{"compound": "ZnPtVLi", "space_group": "F4̄3m, #216", "method": "DFT (PBEsol)", "V/N [Å³/atom]": 13.1}
{"compound": "BaP2O4H4", "space_group": "Ccce", "system": "+0.5% uniaxial strain along [001]", "method": "HSE06+D3(BJ)", "CBM effective mass [m_0]": 0.71}
{"compound": "CrBaS₂", "space_group": "P4/nmm, #129", "system": "udud magnetic order", "method": "DFT-LDA", "magnetic moment per atom [Bohr magnetons per atom]": 0.00}
{"compound": "ZnCuRuMg", "space_group": "Pmmm, #47", "method": "vdW-DF2", "density of states within about 0.2 eV of the Fermi energy [states/eV per atom]": 0.448, "Fermi velocity averaged over the Fermi surface [10⁵ m/s]": 4.077}
{"compound": "Cu₃Ti₂", "space_group": "P4/nmm, #129", "system": "+1.2% equibiaxial strain in (001)", "method": "HSE06 hybrid DFT", "calculated electronic band gap [eV]": 0.00}
{"compound": "In₅Ag", "space_group": "Cmmm, #65", "method": "optB88-vdW", "density of states within about 0.2 eV of the Fermi energy [states/eV per atom]": 0.443}
{"compound": "Ni₄PtCo₃", "space_group": "Cm, #8", "method": "HISS", "magnetic moment per atom [Bohr magnetons per atom]": 1.23}
{"compound": "BiNa₂RbIn₃As", "space_group": "P3m1, #156", "method": "DFT (PBEsol)", "V/N [Å³/atom]": 33.5}
{"compound": "δ-GaSe", "system": "+2.4% [112̄0]/[0001] shear strain", "expt.": "GaSe (P63mc): hole mass = 2.16 m_e (film, 1 layer, in the basal plane, room-temperature ARPES)", "method": "r2SCAN+D3(BJ)", "m_h* (harmonic average over directions) [m_0]": 0.308, "strain-induced change in total energy [meV atom⁻¹]": 0.441, "shear stress [GPa]": 0.213}
{"compound": "C₂Cl₄N₃P", "space_group": "Cmcm, #63", "system": "-1.5% equibiaxial strain in (010)", "method": "rVV10", "V/N [Å³/atom]": 18.6}
{"compound": "AlYCO", "space_group": "P6₃mc, #186", "method": "ωB97X", "calculated smallest direct gap [eV]": 7.957, "50th-percentile optical transition energy [eV]": 12.53}
{"compound": "InBa₂P₂", "space_group": "Cmc2₁, #36", "method": "HSE06 hybrid DFT", "remark": "doubtful", "density of states within about 0.2 eV of the Fermi energy [states/eV per atom]": 0.232}